First-principles data

We ran DFT-PBE on TaNb$_2$P$_3$ (P$\bar{6}$m2, hexagonal) (remark: doubtful) and found that its density of states within about 0.2 eV of the Fermi level is 0.209 states/eV per atom.
We ran DFT-PBEsol on RuCo$_3$GeSi$_3$ (R3, rhombohedral) (+0.75% isotropic strain within the (0001) plane) (remark: doubtful) and found that its strain normal to the (0001) plane is -0.618 %.
When a two-dimensional structure of Hf$_4$SnSe$_{10}$ is calculated with DFT (r2SCAN), the ionization energy is 5.92 eV.
When ordered MgGe$_{0.5}$Si$_{0.5}$N$_2$ (Pc, monoclinic) is calculated with DFT-PBEsol, the volume is 11.2 Å³ per atom.
We ran HSE06@PBE on anatase-type SnO$_2$ (-1.2% isotropic strain within the (001) plane) and found that its calculated smallest direct gap is 3.761 eV. Experiment gives unstrained SnO2 (P42/mnm) a band gap of 3.6 eV (300 K, optical).
We ran LDA+U on BaSrHf2O6 (P4/mmm) (remark: doubtful) and found that its hole mass (harmonic mean over directions) is 1.197 m_e.
When 8H-ZnS (under uniaxial strain of +3% in the [0001] direction) is calculated with DFT (LDA), the volume is 19.2 Å³ per atom. When unstrained ZnS (8-layer polytype, P63mc) is measured, the volume is 19.71 Å³/atom (diffraction).
When Co$_2$FeSi (Fm$\bar{3}$m, cubic) is calculated with RPBE, the lowest optical phonon at the zone centre (negative if imaginary) is 233.6 cm⁻¹.
We ran DFT-PBEsol on PtNi5Si3 (Amm2) (+2.4% biaxial strain in the (001) plane) and found that its calculated band gap is 0.00 eV.
When ordered W$_{0.5}$Mo$_{0.5}$S$_{0.75}$Se$_{1.25}$ (P3m1, trigonal) (-0.8% isotropic strain within the (0001) plane) is calculated with PBE+D3(BJ), the calculated smallest direct gap is 1.073 eV.
We ran SevenNet-l3i5 (machine-learned potential) on AuAgSn$_3$ (C2, monoclinic) (under uniaxial strain of +4.5% in the [100] direction) and found that its volume is 24.5 Å³ per atom.
When rutile GeO$_2$ (+1% isotropic strain within the (001) plane) is calculated with PBE+D3(BJ)-ATM, the volume is 9.7 Å³ per atom. Experiment gives unstrained GeO2 (P42/mnm) a volume of 9.22 Å³/atom (diffraction).
When a two-dimensional structure of WSeTe (isotropic in-plane strain of +3%) is calculated with HSE06@PBE (remark: doubtful), the ionization energy is 4.80 eV.
When K$_4$RuIrO$_6$ (C2, monoclinic) is calculated with DFT-PBE, the density of states within about 0.4 eV of the Fermi level is 0.459 states/eV per atom, the spin polarisation near the Fermi level is 2.69 % and the largest spin moment on one atom is 0.744 μB.
When Zr$_3$SiO$_8$ (R$\bar{3}$m, rhombohedral) is calculated with hybrid DFT (HSE06), the calculated smallest direct gap is 5.042 eV.
When hcp Zn (P63/mmc) is calculated with revPBE, the resistivity times mean free path, ρλ (in the basal plane) is 10.55 10⁻¹⁶ Ω m² and the resistivity times mean free path, ρλ (along c) is 6.592 10⁻¹⁶ Ω m².
When Ge3Sn (P-4m2) (-2% biaxial strain in the (100) plane) is calculated with WC, the density of states within about 0.2 eV of the Fermi level is 0.063 states/eV per atom.
We ran PET-OMat-S (machine-learned potential) on Si$_7$C (P$\bar{4}$3m, cubic) (-1.6% isotropic strain within the (111) plane) and found that its volume is 17.1 Å³ per atom.
When FeCo$_2$Ni$_3$ (C2/m, monoclinic) is calculated with DFT-PBEsol, the formation energy is -0.02 eV per atom.
We ran DFT (r2SCAN) on CdGa (Pnma) and found that its density of states within about 0.2 eV of the Fermi level is 0.335 states/eV per atom.
We ran PET-OMat-S (machine-learned potential) on FeIr (R$\bar{3}$m, rhombohedral) (-1.5% isotropic strain within the (0001) plane) and found that its energy relative to the unstrained cell is 12.41 meV/atom and its mean in-plane stress, positive in tension is -10.85 GPa.
When ordered In$_{0.5}$Ga$_{0.25}$Al$_{0.25}$P (P$\bar{4}$m2, tetragonal) (ε$_{biax}$ = +1% in the (001) plane, all other strains zero) is calculated with GLLB-SC, the hole mass (harmonic mean over directions) is 0.254 m_e.
We ran PBE+D3(BJ) on KI (P6$_3$/mmc, hexagonal) (pressure: 1 GPa) (remark: without LO-TO splitting) and found that its highest zone-center phonon is 157 cm⁻¹. As measured, KI (Fm-3m) has a highest zone-centre phonon of 101 cm⁻¹ (film, far-infrared transmission).
When Pb$_2$ZrTaO$_6$ (P4/mmm, tetragonal) (-1.5% isotropic strain within the (001) plane) is calculated with WC, the density of states within about 0.2 eV of the Fermi level is 0.419 states/eV per atom, the energy relative to the unstrained cell is 7.879 meV/atom and the mean in-plane stress, positive in tension is -6.206 GPa.
We ran DFT (r2SCAN) on Ga$_4$Al$_2$P$_3$As$_3$ (P3m1, trigonal) and found that its calculated band gap is 1.24 eV.
We ran DFT-PBEsol on Hf$_9$W$_4$S (P6$_3$/mmc, hexagonal) (+1% isotropic strain within the (0001) plane) and found that its lattice constant a is 8.670 Å, its lattice constant c is 8.420 Å, its density is 14.38 g/cm³, its mean distance to the nearest neighbour is 2.711 Å, its shortest distance from Hf to its first shell of neighbours is 2.646 Å and its longest distance from Hf to its first shell of neighbours is 3.240 Å.
When WSnS$_4$ (P$\bar{6}$m2, hexagonal) (+2.4% isotropic strain within the (0001) plane) is calculated with PBE+D3(BJ), the strain normal to the (0001) plane is -0.858 %.
We ran DFT-PBE on ordered Cd$_{0.5}$Hg$_{0.5}$S$_{0.5}$Te$_{0.5}$ (Pmm2, orthorhombic) (-0.5% isotropic strain within the (001) plane) and found that its longest distance from S to its first shell of neighbours is 2.646 Å and its strain normal to the (001) plane is 0.720 %.
When Sc$_2$Ru$_3$Ni$_3$C$_2$ (P$\bar{4}$m2, tetragonal) is calculated with DFT (r2SCAN), the formation energy is -0.32 eV per atom.
When ZrNbN$_2$ (P$\bar{6}$m2, hexagonal) (-0.5% isotropic strain within the (0001) plane) is calculated with WC+SOC, the density of states within about 0.2 eV of the Fermi level is 0.361 states/eV per atom and the mean Fermi velocity is 4.366 10⁵ m/s.
We ran PET-OMat-S (machine-learned potential) on SnGe$_4$Si (P3m1, trigonal) (remark: without LO-TO splitting) and found that its highest zone-center phonon is 366 cm⁻¹.
When InGa3Se4 (P3m1) is calculated with PBE+D3, the electron effective mass is 0.09 electron masses.